Calculated properties

* Rb2AgLuF6 [Fm-3m]: SCAN+rVV10 effective mass of electrons 0.50 m_0
* Bi₃GaS₃Te₃ [Pm], +2.4% (001) biaxial strain: HSE06 calculated Eg 1.09 eV
* ordered GeSe₀.₂₅Te₀.₇₅ [Pm], uniaxial strain ε = -1.6% along [100]: rev-vdW-DF2 calculated direct band gap 0.510 eV
* ordered MoS₀.₅Se₁.₅ [P3m1], +1.5% (0001) biaxial strain: rev-vdW-DF2 lowest zone-centre optic mode frequency (negative when imaginary) 26.67 cm-1
* C₄H₆O₂ [Fdd2], under an applied pressure of 2 GPa: r2SCAN calculated direct band gap 5.332 eV
* Ba₂H₃Br [P3̄m1]: SevenNet-0 (machine-learned potential) formation energy per atom -1.06 eV atom⁻¹
* Rh10TiGe5 [Pm]: HSE06 formation energy per atom -0.77 eV atom⁻¹
* TiCo₂Al [Fm3̄m], using the TiPt₂Al cell parameters: r2SCAN (remark: doubtful) calculated Eg 0.00 eV
* VRuCu₂ [P4/mmm]: TM (remark: doubtful) cell volume per atom 12.4 A^3/atom
* Rh₈Ge [I4/mmm], +1.5% (110) biaxial strain: r2SCAN cell volume per atom 13.9 A^3/atom
* hafnium lead carbide MAX phase: OFR2 formation energy per atom -0.75 eV atom⁻¹
* Pd₃RhNi [Cm]: MACE-MPA-0 (machine-learned potential) cell volume per atom 14.4 A^3/atom
* MoN (molybdenum mononitride) [P6₃/mmc], -1% (112̄0) biaxial strain: HSE06 electronic density of states near the Fermi level (within about 0.2 eV) 0.274 states/eV per atom, E_strain 5.261 meV/atom, ⟨σ∥⟩ (tension positive) -8.721 GPa
* CrNi₃ [Pmmn]: RPA@r2SCAN (remark: doubtful: it includes the strain energy of another functional's geometry) formation energy per atom 0.02 eV atom⁻¹
* Ta₂Nb₂C₃ [C2/m]: r2SCAN lattice parameter along the a axis 10.39 Å, unit cell dimension b 3.141 Å, cell length c 5.440 Å, density ρ 11.09 g/cm3, average nearest-neighbor distance 2.166 Å, lattice angle β of the conventional cell 100.1 degrees
* Ta4Nb7 [P-1], at 12 GPa: LAK electronic density of states near the Fermi level (within about 0.4 eV) 1.259 states/eV per atom
* La₄IrRh₃Au₂ [Cm], uniaxial strain ε = +1.5% along [100]: SevenNet-0 (machine-learned potential) cell volume per atom 24.1 A^3/atom
* ScGaB₂O₆ [R3̄]: TASK directionally averaged hole effective mass (harmonic mean) 2.062 m_0
* MgSbF₅ [Immm]: r2SCAN calculated direct band gap 3.458 eV
* ordered ZnSn₀.₅Si₀.₅P₂ [I4̄]: PET-OMat-S (machine-learned potential) elastic constant C44 61.75 GPa, Hill-averaged Poisson ratio 0.235, polycrystalline longitudinal sound velocity 5.859 km/s, aggregate shear-wave velocity VS 3.447 km/s, θD from the mean sound velocity 410.9 K
* Cr₂VNb₂N₅ [P1], Cm ordered phase: r2SCAN density ρ 6.983 g/cm3, average nearest-neighbor distance 2.079 Å
* NiCo₆Ge [P6̄m2], -0.75% (0001) biaxial strain: r2SCAN net magnetic moment μ 1.35 μB per atom
* 1T-tantalum ditelluride [P3̄m1]: rev-vdW-DF2 electronic density of states near the Fermi level (within about 0.2 eV) 0.608 states/eV per atom, Fermi-surface average of vF 5.114 10⁵ m/s, energy relative to the P63/mmc phase 10.13 meV/atom
* Ta [Im-3m]: RPA@r2SCAN energy relative to the Pm3̄n phase -40.51 meV/atom
* Li₂HgSiSe₄ [I4̄2m]: WC θD from the mean sound velocity 181.6 K
* B-tantala [C2/c], -2% (100) biaxial strain: G0W0+BSE Eb (lowest direct exciton) 0.478 eV, excitation energy of the lowest-lying bright excitonic state 4.733 eV, index of refraction n at a wavelength of 589 nm accounting for electron-hole attraction 2.380 [lab value: unstrained Ta2O5 (phase not stated): refractive index 2.28 (at 400 nm)]
* TiRh [Pmma]: PET-OMAD-S (machine-learned potential) cell volume per atom 14.4 A^3/atom [lab value: TiRh (P4/mmm): volume 14.60 Å³/atom (diffraction)]
* Cs₂Li₄ReO₆ [P3̄m1], using the Cs₂Li₄UO₆ cell parameters: r2SCAN net magnetic moment μ 0.08 μB per atom
* YSe [Fm-3m], on the lattice of YPo: HSE06 (remark: without LO-TO splitting) highest-frequency Γ mode without LO–TO splitting 99 cm-1
* Pt8SeS7 [P1]: GLLB-SC calculated Eg 0.80 eV
* UCoGa₅ [P4/mmm], +3% strain along [001], no Poisson relaxation: PBEsol calculated Eg 0.00 eV [lab value: unstrained UCoGa5 (P4/mmm): band gap 0 eV (a metal, no gap)]
* Rh4Zn3P [I4/mmm]: HSE06 calculated Eg 0.00 eV